Computed values

Compound; Space group; Case; measured; Method; Remark; Calculated bandgap [eV]
AlN; #216; -; band gap 5.4 eV (zincblende, 298 K); GW (G0W0@PBE); -; 4.74
Ge₃Si₁₁; #160; -; -; DFT-PBEsol; -; 0.21
Ti₄LaSr₂LiO₁₂; #139; -; -; AM05; -; 1.91
ordered In₀.₅Ga₀.₅Bi; #156; -; -; PBE+D3(BJ); -; 0.00
ordered MoS₁.₅Se₀.₅; #156; sheared by +1.2% between the [112̄0] and [0001] axes; MoS1.5Se0.5 (alloy, P63/mmc): optical gap 1.79 eV (1 layer, photoluminescence); GFN1-xTB (tight binding); doubtful: it relaxed to a cell whose proportions differ from the given one's by over 8%; 0.75
zinc-blende AlAs; -; pressure: 4 GPa; AlAs (F-43m) at ambient pressure: band gap 2.16 eV (approximate); PBE+D4; -; 1.39
GeSi₅C₆; #156; pressure: 2 GPa; -; HSE06@PBE; -; 2.68
ordered In₀.₅Al₀.₅As; #156; -; -; GW (G0W0@PBEsol); -; 1.19
PbWO₄; #52; -; PbWO4 (scheelite, I41/a): band gap 3.9 eV; PBE0@PBE; -; 4.07
GeSi2C2Sn; P3m1; -; -; rVV10; -; 0.00
LaSi2; P4132; on the lattice of SrSi2; unstrained LaSi2 (I41/amd): band gap 0 eV (a metal, no gap); revTPSS; -; 0.00
TlNaO; #186; (0001) plane strained biaxially by +1%; -; GW (G0W0@PBE); -; 1.60
AlB₂N₃; #12; pressure: 2 GPa; -; SCAN; -; 3.19
CaSiO3; Pm-3m; on the lattice of PbSiO3; -; revPBE; -; 1.43
B1 SrSe; -; (001) plane strained biaxially by +2%; unstrained SrSe (NaCl type, Fm-3m): band gap 3.81 eV (single crystal, 2 K, indirect, X conduction band to Gamma valence band); PBE0; -; 4.20
Pd₂PtFe₃; #123; -; -; LAK; -; 0.00
Hf3ZrO8; P-4m2; -0.8% biaxial strain in the (110) plane; -; GLLB-SC; -; 7.50
Lu₂Si₂O₇; #12; -; optical gap 7.15 eV (10 K, exciton peak in synchrotron VUV luminescence excitation); DFT-PBEsol; -; 4.61
Al₃CoPtIr; #99; +1.6% [100] uniaxial strain; -; DFT-PBE; -; 0.00
InYO₃; #161; -; InYO3 (P63cm): band gap 3.8 eV (powder, diffuse reflectance edge); DFT-HSE06; -; 4.24
ordered Ga₀.₅Al₀.₅Sb; #6; -0.8% [010] uniaxial strain; -; DFT-PBEsol; -; 0.41
BeLiP; #129; (001) plane strained biaxially by +1.5%; -; DFT-r2SCAN; -; 1.50
ordered In₀.₅Ga₀.₅P; #31; uniaxial ε_[100] = +2%, ε⊥ = 0; unstrained In0.5Ga0.5P (alloy, F-43m): band gap 1.9 eV (298 K, direct, random alloy (disordered Ga/In)); HSE06@PBE; -; 1.74
SeS₂; #5; (010) plane strained biaxially by -1%; -; DFT (LDA); -; 0.98